Simulation summary

Within LDA (VWN), Na$_2$InBiCl$_6$ (R3) is found to have a computed E$_g$ of 2.94 eV.
Within HSE06, TiMo (C2/m) is found to have a computed E$_g$ of 0.00 eV.
Within r2SCAN, Nb2MoCo (P4/mmm) is found to have a computed E$_g$ of 0.00 eV.
Within PBEsol, Y$_2$NiZn (P2$_1$/m) (uniaxial [001] strain of +1.6%) is found to have a computed E$_g$ of 0.00 eV.
Within r2SCAN, Cs3FeS4 (I4/mmm) (remark: not the ground state; doubtful: two programs disagree under PBEsol) is found to have a computed E$_g$ of 0.40 eV.
Within HSE06, In$_2$AlP$_2$As (P3m1) (-1.6% isotropic strain within the (0001) plane) is found to have a computed E$_g$ of 1.40 eV.
C$_{10}$H$_{10}$Cl$_4$N$_2$Pt (C2/m) was studied in HISS, where its computed E$_g$ equals 2.57 eV.
Within M06-SX, KInSe$_2$ (I-42d) is found to have a computed E$_g$ of 2.36 eV. Experimentally, KInSe2 (C2/c) has an optical gap of 2.71 eV (at an unstated temperature, from a Tauc plot of absorption, on a film).
Within DD-RSH-CAM, HfSSe (P63mc) (+1.5% uniaxial strain along [1-100], other dimensions held) is found to have a computed E$_g$ of 1.53 eV.
GeO2 (I41/amd) was studied in r2SCAN+rVV10, where its computed E$_g$ equals 3.32 eV. Measurements on GeO2 (rutile, P42/mnm) find a band gap of 4.6 eV.
Within HLE16, CdGaSbS (R3m) is found to have a computed E$_g$ of 0.83 eV.
C2Cl4N3P (Cmcm) (-2% uniaxial strain along [001]) was studied in DD-r2SCANH, where its computed E$_g$ equals 6.88 eV.
H$_4$NiO$_2$I$_2$ (Pmna) (pressurized to 2.5 GPa) was studied in GW (G₀W₀@r2SCAN), where its computed E$_g$ equals 3.13 eV.
Within HSE06, MgZn3S2Te2 (R3m) is found to have a computed E$_g$ of 1.42 eV.
Within HSE06, stannite Cu$_2$CdSnS$_4$ (uniaxially strained by +1% along [110], zero transverse strain) is found to have a computed E$_g$ of 1.21 eV. As measured, unstrained Cu2CdSnS4 (stannite, I-42m) has a band gap of 1.29 eV (direct).
Within AM05, Hf$_3$Pb (Pm-3m) is found to have a computed E$_g$ of 0.00 eV.